Formula; Space group; System; measured; Theory; Remark; Average volume per atom [A^3/atom]
Pt6TiY; P4/mmm, tetragonal; -; -; MACE-MPA-0 (machine-learned potential); -; 16.5
InB3N4; Amm2; +1.5% biaxial strain in the (010) plane; -; DFT-HSE06; -; 9.9
Bi5InMg2; I4/mmm, tetragonal; -; -; PET-OMat-S (machine-learned potential); doubtful: it relaxed to a cell whose proportions differ from the given one's by over 8%; 29.4
NiTi4Hf2Sb; Pm, monoclinic; -; -; DFT-HSE06; -; 17.6
MoW4Nb3; I4/mmm, tetragonal; at p = 5 GPa; -; DFT-PBEsol; -; 15.9
hexagonal LiO; P63/mmc, hexagonal; -; volume = 8.47 Å³/atom (diffraction); PBEsol+D3(BJ); -; 8.0
PuSb; Fm-3m, cubic; -; volume = 30.15 Å³/atom (diffraction); DFT (LDA); -; 28.1
B5PAs2Sb2; I-4m2, tetragonal; -; -; SCAN+rVV10; -; 14.8